Calculated properties

Compound  Space group  System  Theory  Volume [Å³/atom]  experiment
BaSrCaMg  P4mm  superlattice period 1 + 1  DFT-HSE06  46.2  -
AgInSeS  Pm  superlattice period 1 + 1  MACE-MPA-0 (machine-learned potential)  27.4  -
TaCo2  Cmmm  -  DFT-r2SCAN  12.4  TaCo2 (Fd-3m): volume 12.59 Å³/atom (diffraction)
PtTe  P6_3/mmc  -  SCAN  21.1  volume 19.93 Å³/atom (diffraction)
SrMg2Au  Cmcm  -  PET-MAD-S 1.6 (machine-learned potential)  26.2  -
Cr4Ga  I4/m  -  DFT-r2SCAN  11.7  -
Fe4Al3Si  P4/mmm  -  DFT-PBEsol  11.1  -
CsHTe  P2_1/m  -  DFT-r2SCAN  40.4  -
NiPtZn6  P4/nmm  2 + 2 superlattice  DFT-PBEsol  13.2  -
ordered Sn0.125Ge0.125Si0.75  I-4  superlattice period 1 + 1  DFT-PBEsol  21.9  -
SrPt2SnSi  P4/nmm  -  PET-MAD-S 1.6 (machine-learned potential)  20.5  -
Zn4TeSSe2  P222_1  superlattice period 2 + 2  DFT-r2SCAN  23.2  -